Computed values

Within HSE03, tetragonal PbTiO3 (P4mm) is found to have a computed minimum direct energy gap of 3.293 eV.
Within AM05, nickel disilicide (Fm-3m) is found to have a density of states N(E) averaged over approximately EF ± 0.2 eV of 0.297 states/eV per atom and an average vF of 6.552 10⁵ m/s.
C2Si (P3m1) ((0001)-plane biaxial strain: -3.6%, cell clamped out of plane) was studied in non-SCC DFTB (tight binding), where its lowest q = 0 optical phonon frequency ν_opt (minus sign if imaginary) equals 255.0 cm⁻¹.
Cd2ZnSeTe2 (Imm2) ((100)-plane biaxial strain: +3%, cell clamped out of plane) was studied in LDA, where its computed minimum direct energy gap equals 0.225 eV.
Within AM05, stannic oxide (P42/nmc) is found to have a V/N of 11.7 Å^3/atom. As measured, SnO2 (P42/mnm) has a volume of 11.91 Å³/atom (diffraction).
Sn3Ge3Si2 (P3m1) (pressure: 1.5 GPa) was studied in LDA, where its V/N equals 24.5 Å^3/atom.
lithium fluoride (Fm-3m) was studied in PET-MAD-S 1.6 (machine-learned potential), where its V/N equals 8.0 Å^3/atom. Experimentally, LiF (Fm-3m) has a volume of 8.17 Å³/atom (diffraction).
InTiAs2 (P3m1) was studied in PBE, where its magnetic moment equals 0.20 μB/atom.
YScAlN3 (P3m1) was studied in PBE (remark: doubtful: it includes the strain energy of another functional's geometry), where its heat of formation equals -1.45 eV/atom.
Bi3CoO6 (P1) was studied in PBE+U, where its cell length a equals 5.903 Å, its lattice parameter b equals 5.915 Å and its c-axis lattice parameter equals 5.986 Å.
Within PBEsol, a sheet of hafnium disulphide (uniaxial ε = +4% along the shortest lattice translation) is found to have a total energy per atom referenced to zero strain of 13.74 meV/atom and a uniaxial stress (tension positive) of 2.921 N/m.
Within rev-vdW-DF2, Ti2CTe2 (I4/mmm) is found to have a heat of formation of -0.48 eV/atom.